{"formula": "Mo3S4SeTe", "sg": "Cm", "case": "at 2 GPa", "xc": "rVV10", "calculated band gap [eV]": 0.65}
{"formula": "ordered InP0.25As0.75", "sg": "#156", "xc": "r²SCAN", "electron effective mass [m_e]": 0.03}
{"formula": "ordered Hf0.5Zr0.5Si0.5Ge0.5O4", "sg": "#119", "xc": "GGA-PBEsol", "mean electronic relative permittivity": 4.257, "long-wavelength refractive index (mean over directions)": 2.063, "birefringence (extraordinary less ordinary index)": 0.084}
{"formula": "Ag5Cu", "sg": "#164", "xc": "GGA-PBEsol", "bulk modulus [GPa]": 124}
{"formula": "MgGa2SiO6", "sg": "#146", "xc": "HSE06", "remark": "doubtful: it includes the strain energy of another functional's geometry", "formation energy [eV/atom]": -2.39}
{"formula": "Ca2AgCd", "sg": "#225", "xc": "HSE06", "remark": "without LO-TO splitting", "highest zone-center phonon [cm-1]": 183}
{"formula": "SnC3Si6", "sg": "#8", "xc": "HSE06", "remark": "doubtful: the cell and its end members may not have kept one structure", "energy of mixing from Sn2Si3 and C2Si3 in the Cm structure [meV/atom]": -106.4}
{"formula": "Sc2RuPd", "sg": "#225", "xc": "r²SCAN", "electron-phonon coupling constant λ": 0.076, "electrons' mean free path at 300 K [nm]": 35.47}
{"formula": "Hf2GaC", "sg": "R-3m", "xc": "HISS", "calculated band gap [eV]": 0.00}
{"formula": "YPd6Zn", "sg": "P4/mmm", "xc": "r²SCAN", "resistivity from phonons at 300 K (in the basal plane) [μΩ cm]": 27.48, "resistivity from phonons at 300 K (along c) [μΩ cm]": 25.69, "electron-phonon coupling constant λ": 0.451, "electrons' mean free path at 300 K [nm]": 6.380}
{"formula": "KNa2VO4", "sg": "#121", "case": "pressure: 5 GPa", "xc": "HSE06", "change in volume [%]": -9.453}
{"formula": "D022 NbPd3", "sg": "#139", "case": "-0.5% biaxial strain parallel to (110)", "xc": "optB86b-vdW", "volume [Å³/atom]": 15.2, "expt.": "unstrained NbPd3 (I4/mmm): volume 15.01 Å³/atom (diffraction)"}
{"formula": "ScHfMo4", "sg": "#216", "case": "pressure: 5 GPa", "xc": "PET-OMat-S (machine-learned potential)", "volume [Å³/atom]": 17.6}
{"formula": "Cd3ZnTe4", "sg": "Amm2", "case": "-1.5% uniaxial strain along [100]", "xc": "bond-order (force field)", "lowest optical phonon at the zone centre (negative if imaginary) [cm⁻¹]": 49.20}
{"formula": "Sr2MnO3", "sg": "Immm", "case": "+0.5% uniaxial strain along [010]", "xc": "rigid-ion Morse (force field)", "remark": "doubtful: it relaxed to a cell whose proportions differ from the given one's by over 8%; without LO-TO splitting", "highest zone-center phonon [cm-1]": 561}
{"formula": "ordered Mg2RhSn0.5Ge0.5", "sg": "#187", "xc": "OFR2", "density of states within about 0.2 eV of the Fermi level [states/eV per atom]": 0.353}
{"formula": "Lu2ZrInO", "sg": "#123", "xc": "GGA-PBEsol", "remark": "without LO-TO splitting", "highest zone-center phonon [cm-1]": 440}
{"formula": "Ba10CaLa", "sg": "#139", "xc": "revTPSS", "density of states within about 0.4 eV of the Fermi level [states/eV per atom]": 1.632}
{"formula": "V4MoAl", "sg": "#123", "xc": "GGA-PBEsol", "density of states within about 0.2 eV of the Fermi level [states/eV per atom]": 0.801, "shear modulus (Hill average) [GPa]": 58.75, "Young's modulus (Hill average) [GPa]": 159.7, "elastic constant C11 [GPa]": 302.8, "elastic constant C12 [GPa]": 143.6, "elastic constant C13 [GPa]": 133.0}
{"formula": "MnPdNi4", "sg": "#216", "xc": "WC", "remark": "doubtful", "spin polarisation near the Fermi level [%]": -25.48}
{"formula": "TaAu5", "sg": "C2/m", "xc": "HSE06", "volume [Å³/atom]": 17.6}
{"formula": "C40 CrSi2", "sg": "P6222", "case": "at 15 GPa", "xc": "LDA", "calculated smallest direct gap [eV]": 0.554, "expt.": "CrSi2 (P6222) at ambient pressure: smallest direct gap 0.67 eV (optical absorption)"}
{"formula": "ZrNiSi4", "sg": "#166", "xc": "r²SCAN", "formation energy [eV/atom]": -0.41}
{"formula": "V2WMo2", "sg": "#166", "xc": "GGA-PBEsol", "resistivity at 300 K [μΩ cm]": 6.3}